optPBE-vdW predicts that Pd2AgSn4 in R-3m, No. 166 has a density of states within about 0.4 eV of the Fermi level of 0.392 states/eV per atom.

BLYP gives Mo on the Zr site (MoZr) (site 3 of 3) in ordered Hf0.5Zr1.5CN in Pmm2, No. 25 (site fraction 1/12) a density of states within about 0.4 eV of the Fermi level of 0.266 states/eV per atom.

r2SCAN gives ordered W0.1875Mo0.8125 in Amm2, No. 38 a density of states within about 0.4 eV of the Fermi level of 0.593 states/eV per atom.

PBEsol gives Ca2CoCuO4 in Cmmm, No. 65 a density of states within about 0.4 eV of the Fermi level of 0.519 states/eV per atom, a spin polarisation near the Fermi level of -52.92 %, a highest zone-centre vibration of the computed cell of 534.9 cm⁻¹ and a largest spin moment on one atom of 2.221 μB.

r2SCAN predicts that Ta3FeIr4 in Cmmm has a density of states within about 0.4 eV of the Fermi level of 0.473 states/eV per atom, a spin polarisation near the Fermi level of 11.97 % and a largest spin moment on one atom of 2.462 μB.

SOGGA predicts that Au on the Al site (AuAl) in AlB2 in P6/mmm, No. 191 (4.17% Au-doped) has a density of states within about 0.4 eV of the Fermi level of 0.135 states/eV per atom.

rMS-RPBEl predicts that a neutral Mo vacancy in TaMo2CN2 in P-6m2 (24-atom cell) has a density of states within about 0.4 eV of the Fermi level of 0.286 states/eV per atom.

PBEsol gives Bi on the Nb site (BiNb) in Ca5NbN4F2 in Amm2, No. 38 (site fraction 1/4) (remark: doubtful: the cell isn't fully relaxed) a density of states within about 0.4 eV of the Fermi level of 0.169 states/eV per atom.

LDA predicts that TaW2Al in Immm has a density of states within about 0.4 eV of the Fermi level of 0.918 states/eV per atom.

OFR2 predicts that a neutral Pt vacancy (VPt) (site 1 of 3) in Sn2Pt3S3Se7 in P3m1, No. 156 (45 atoms/cell) has a density of states within about 0.4 eV of the Fermi level of 0.280 states/eV per atom.

HSE06 predicts that Zr substituting for Nb in TaNbN in P-3m1 (1 in 8) has a density of states within about 0.4 eV of the Fermi level of 0.334 states/eV per atom.

HSE12 predicts that L12 Fe3Ga has a density of states within about 0.4 eV of the Fermi level of 0.522 states/eV per atom, a spin polarisation near the Fermi level of -52.98 % and a largest spin moment on one atom of 3.144 μB. Experimentally, Fe3Ga (Fm-3m) has an ordered moment of 1.7 μB (for Fe).

HISS predicts that Hf6MnZn5 in Immm, No. 71 has a density of states within about 0.4 eV of the Fermi level of 0.310 states/eV per atom.

HSE12 predicts that a neutral Au vacancy (VAu) (next to 3 Au) in Sr2Au3Ga in Pmm2, No. 25 (24 atoms/cell) has a density of states within about 0.4 eV of the Fermi level of 0.425 states/eV per atom.

r2SCAN gives IrNi2Sb6 in P-31m, No. 162 a density of states within about 0.4 eV of the Fermi level of 0.297 states/eV per atom.

HSE06 gives Ca on the Ba site (CaBa) in BaMnAl3 in Pm-3m, No. 221 (site fraction 1/8) a density of states within about 0.4 eV of the Fermi level of 0.244 states/eV per atom.